Within DFT (PBEsol), tetragonal Ru2CuAl2 (#107) is found to have an E_form of -0.34 eV per atom.

tetragonal AgCu2InBi2 (#115) was studied in DFT (PBEsol), where its E_form equals 0.11 eV per atom.

Within r²SCAN+D3(BJ)+SOC, C54 TiSi2 is found to have a cell volume per atom of 13.7 A^3/atom. In the lab, TiSi2 (Fddd) shows a volume of 14.14 Å³/atom (diffraction).

EuAgAs (P63/mmc) was studied in r2SCAN meta-GGA, where its magnetic moment equals 2.33 μ_B/atom. In the lab, it shows a saturation moment per atom of 2.217 μB (single crystal, in a saturating field, in the basal plane, 2 K, dc magnetization at 9 T).